Calculated properties

| compound | symmetry | system | measured | functional | result |
|---|---|---|---|---|---|
| Mo2Ir3Co3 | P-6m2, #187 | - | - | LDA (VWN) | density of states N(E) averaged over approximately EF ± 0.2 eV 0.870 states/eV per atom; spin polarisation of the electronic states near the Fermi level 9.65 %; largest atomic spin magnetic moment 0.487 μB |
| C20H16Br2 | P-1, #2 | at a pressure of 6 GPa | C20H16Br2 (P-1) at ambient pressure: volume = 10.60 Å³/atom (133 K, diffraction) | HSE06+D3 | mean atomic volume 8.3 Å^3/atom |
| Ni5Pd2Zn | I4/mmm | - | - | MACE-MPA-0 (machine-learned potential) | lowest optical-branch frequency at the BZ center (negative for an imaginary mode) 119.6 cm^-1 |
| FeCo3Al2 | P4/mmm, #123 | +1% uniaxial deformation along [001] | - | WC | magnetic moment 0.85 Bohr magnetons per atom |